Calculated properties

[vdW-DF2] fcc yttrium dihydride: atomic volume = 12 Å³ per atom; vs lab value: volume = 12.02 Å³/atom (diffraction)
[PBE0] TbInO3 (terbium indate) (P6_3cm): atomic volume = 14 Å³ per atom; vs lab value: volume = 14.14 Å³/atom (273 K, diffraction)
[r²SCAN0] B2 TiRu (Pm-3m): atomic volume = 14 Å³ per atom; vs lab value: volume = 14.47 Å³/atom (diffraction)
[revPBE+D3] BaSn5 (P6/mmm): atomic volume = 29 Å³ per atom
[r2SCAN] Fe2(SeO3)3 (ferric selenite) (P6_3/m): atomic volume = 14 Å³ per atom; vs lab value: volume = 14.04 Å³/atom (293 K, diffraction)
[LAK] Tm2S3 (thulium(III) sulfide) (Ia-3): atomic volume = 25 Å³ per atom; vs lab value: volume = 24.35 Å³/atom (diffraction)
[r²SCAN+D3] α-copper(I) azide: atomic volume = 12 Å³ per atom
[r²SCAN+rVV10] triclinic copper tungstate: atomic volume = 11 Å³ per atom; vs lab value: volume = 11.10 Å³/atom (diffraction)